Simulation summary

La2Mo2O7 [Pnnm]
functional: r²SCAN+U
volume per atom: 13.4 Å3/atom
measured: volume = 13.05 Å³/atom (diffraction)

UTaN3 (100) surface [Pnma]
functional: r2SCAN
γ_surf: 1.38 J m⁻²

Mg22SnTe24 (106) surface [P-42m]
functional: r²SCAN+rVV10
remark: may be polar
γ_surf: 0.49 J m⁻²

BaSr3Ga2Nb2O12 [P4_2/mcm], neutral v_O center
functional: r2SCAN
vacancy-induced change in total magnetic moment: 0.00 μB

X2-Lu2SiO5 [C2/c]
functional: r²SCAN+rVV10
bulk elastic modulus: 102 GPa
measured: bulk modulus = 113 GPa (polycrystal, 295 K, impulse excitation)

Ca2FeScO6 [P2_1/c], element: O
functional: r²SCAN+U
surface oxygen vacancy formation energy: 0.11 eV

NaSiSe2 [C2/m]
functional: the study of doping limits (r²SCAN, against HSE06's band edges)
E_pin(p-type) − E_VBM: 0.56 eV
n-type doping limit below the CBM: 0.69 eV
lower of the n-type and p-type doping limits: 0.56 eV

NiFeAs4O8 [P-4b2]
functional: r²SCAN+U
bulk elastic modulus: 67 GPa